Simulation summary

Task: estimate the r2SCAN+rVV10 with HSE06 band edges result for a tetragonal Ti5Te4 (110) contact on hexagonal BN (0001) (remark: this method failed a lab check: a barrier's change between two metals on one substrate).
Answer: Schottky barrier Φn 2.33 eV and Schottky barrier Φp 3.18 eV

Task: estimate the HSE06+SOC result for the InAsP (50% P)–In0.3125Al0.6875As0.9375P0.0625 heterointerface grown on In0.3125Al0.6875As0.9375P0.0625(001).
Answer: ΔEc (second layer relative to the first layer) 0.801 eV, ΔEv (first layer relative to the second layer) 0.287 eV, calculated bandgap of the first layer 0.843 eV and calculated bandgap of the second layer 1.93 eV

Q: What does r2SCAN+rVV10 give for cubic AlSb (110) deposited on orthorhombic SrGd2O4 (001)?
A: The work of interfacial separation is 0.856 J m⁻², the shortest distance across the interface is 1.76 Å and the interfacial dipole is 1.38 eV.

Q: What does r2SCAN+rVV10 give for P3121 BeF2(10-11) on P42/mnm SnO2(100)?
A: The work of interfacial separation is 1.13 J m⁻², the shortest distance across the interface is 1.62 Å and the interfacial dipole is 0.982 eV.

Task: estimate the r2SCAN+rVV10 result for the Au (110)–monolayer WS2 interface.
Answer: ideal work of separation (unrelaxed) 0.687 J m⁻², interfacial separation d_int 2.53 Å, WF of the contact 5.01 eV and vacuum-level shift ΔE_vac upon sheet adsorption -0.541 eV

Task: estimate the r2SCAN+rVV10 result for Fm-3m Au(111) on P-3m1 Mg3Nb6O11(0001).
Answer: shortest distance across the interface 2.71 Å and interfacial dipole 1.77 eV

Task: estimate the r2SCAN+rVV10 result for cubic LiI (110) deposited on tetragonal CuAlSe2 (101).
Answer: work of interfacial separation 0.500 J m⁻², shortest distance across the interface 2.47 Å and interfacial dipole -1.13 eV

Task: estimate the r²SCAN result for hexagonal YMgPt (11-20) (P-62m).
Answer: surface formation energy 1.11 J m⁻²

Q: What does r2SCAN+rVV10 with HSE06 band edges give for the orthorhombic LaGaO3 (100)/rhombohedral BaTiO3 (11-20) interface?
A: The ΔEv (film relative to the substrate) is -0.184 eV and the ΔEc (film relative to the substrate) is 1.65 eV.

Task: estimate the GGA-PBEsol result for tetragonal VW2Co (P4/mmm).
Answer: bulk modulus B 272 GPa

Q: What does r2SCAN+rVV10 give for hexagonal HoPtAl (P-62m) (partner: Mg(0001), face: (1 0 0))?
A: The work of adhesion to Mg(0001) (r2SCAN+rVV10) is 1.99 J m⁻² and the wetting ratio Wad/2γ with Mg(0001) (r²SCAN+rVV10) is 1.41.

Q: What does r2SCAN+rVV10 give for monolayer GeS on Al(111)?
A: The ideal work of separation (unrelaxed) is 0.572 J m⁻², the interfacial separation d_int is 2.80 Å, the WF of the contact is 4.11 eV and the vacuum-level shift ΔE_vac upon sheet adsorption is 0.101 eV.

Task: estimate the r2SCAN+rVV10 result for B4C (P21/m).
Answer: ΔHf -0.13 eV/atom
As measured, B4C (R-3m) has a formation enthalpy of -17.1 kcal/mol, or -0.148 eV/atom (298 K).

Task: estimate the r2SCAN+rVV10 result for P4/nmm LaOCl(001) on I4/mmm Na4OI2(001).
Answer: work of interfacial separation 0.166 J m⁻², shortest distance across the interface 3.28 Å and interfacial dipole 0.171 eV

Q: What does HSE give for rhombohedral NaLi2LuF6 (R3)?
A: The calculated bandgap is 9.24 eV.

Q: What does r2SCAN+rVV10 give for hexagonal ZnO (10-10) deposited on monoclinic BiVO4 (11-1)?
A: The work of interfacial separation is 0.992 J m⁻², the shortest distance across the interface is 1.97 Å and the interfacial dipole is 0.467 eV.

Q: What does r2SCAN+rVV10 give for cubic LiI (100) deposited on TiO2 (100) (P42/mnm)?
A: The work of interfacial separation is 0.187 J m⁻², the shortest distance across the interface is 2.07 Å and the interfacial dipole is 0.617 eV.

Q: What does r2SCAN+rVV10 give for cubic ZnS (110) deposited on HfO2 (010) (Pbca)?
A: The work of interfacial separation is 1.31 J m⁻², the shortest distance across the interface is 1.94 Å and the interfacial dipole is 0.317 eV.

Task: estimate the r2SCAN+rVV10 with HSE06 band edges result for F-43m LiZnN(110) on Ia-3 In2O3(110).
Answer: ΔEv (film relative to the substrate) 1.86 eV and ΔEc (film relative to the substrate) 1.15 eV

Task: estimate the r2SCAN+rVV10 result for hexagonal TaSi2 (10-10) deposited on cubic GaP (110) (remark: this method failed a lab check: work of separation).
Answer: work of interfacial separation 1.95 J m⁻²

Task: estimate the HSE06+SOC result for GaAs0.5Sb0.5/InP on InP(001).
Answer: ΔEc (second layer relative to the first layer) -0.154 eV, ΔEv (first layer relative to the second layer) 0.797 eV, calculated bandgap of the first layer 0.741 eV and calculated bandgap of the second layer 1.38 eV
In experiments on the interface of GaAs0.5Sb0.5 with InP, the valence band offset is 0.62 eV (GaAs0.5Sb0.5's edge is the higher, approximate, type-II alignment).

Task: estimate the r²SCAN result for a-ZrO2 covered by Be3Pt (remark: a learned potential made the glass; this method failed a lab check: effective work function on HfO₂).
Answer: WF_eff 3.81 eV

Task: estimate the r2SCAN+rVV10 result for monoclinic Hg4InGa7O16 (C2/m).
Answer: density 8.28 g/cm^3, decomposition energy (negative if stable) 44 meV atom⁻¹ and crystal binding energy relative to isolated atoms 4.18 eV/atom

Task: estimate the r2SCAN+rVV10 with HSE06 band edges result for a cubic ThN (100) contact on cubic CaSe (100) (remark: this method failed a lab check: a barrier's change between two metals on one substrate).
Answer: Schottky barrier Φn 0.160 eV and Schottky barrier Φp 2.69 eV

Task: estimate the r2SCAN+rVV10 result for cubic GaAs (100) deposited on monoclinic NdS2 (100).
Answer: work of interfacial separation 1.01 J m⁻², shortest distance across the interface 2.55 Å and interfacial dipole 0.0532 eV

Q: What does r²SCAN give for cubic ZnCr5Se8 (F-43m)?
A: The misfit strain for the best symmetry-preserving match to GaN(0001) is 14.7 %, the smallest commensurate supercell area on GaN(0001) with strain ≤ 2% is 141 Å², the lattice mismatch strain with GaN(0001) for the best simple match that retains symmetry is 14.7 % and the misfit strain for the best simple lattice match to GaN(0001) is 14.7 %.

Q: What does HSE06+SOC give for the AlGaAs (25% Al)–AlGaAs (37.5% Al) heterointerface grown on GaAs(001)?
A: The ΔEc (second layer relative to the first layer) is 0.118 eV, the ΔEv (first layer relative to the second layer) is 0.0713 eV, the calculated bandgap of the first layer is 1.62 eV and the calculated bandgap of the second layer is 1.81 eV.

Q: What does r²SCAN give for tetragonal YNi2Si2 (I4/mmm)?
A: The average volume per atom is 14.8 Å3/atom.
As measured, it has a volume of 14.97 Å³/atom (diffraction).

Task: estimate the r2SCAN+rVV10 result for trirutile ZnSb2O6 (100) deposited on cubic PbTe (100).
Answer: work of interfacial separation 0.724 J m⁻², shortest distance across the interface 2.37 Å and interfacial dipole 1.50 eV

Task: estimate the G0W0 with spin-orbit coupling result for rhombohedral Ca3MgHf3ZrO12 (R3).
Answer: calculated bandgap 7.36 eV

Q: What does r2SCAN+rVV10 give for antifluorite Na2O (110) deposited on orthorhombic BaSiN2 (010)?
A: The work of interfacial separation is 0.737 J m⁻², the shortest distance across the interface is 2.62 Å and the interfacial dipole is 0.880 eV.

Q: What does r2SCAN+rVV10 give for the Td-WTe2–monolayer antimonene interface?
A: The ideal work of separation (unrelaxed) is 0.224 J m⁻², the interfacial separation d_int is 3.54 Å, the WF of the contact is 4.72 eV and the vacuum-level shift ΔE_vac upon sheet adsorption is 0.0426 eV.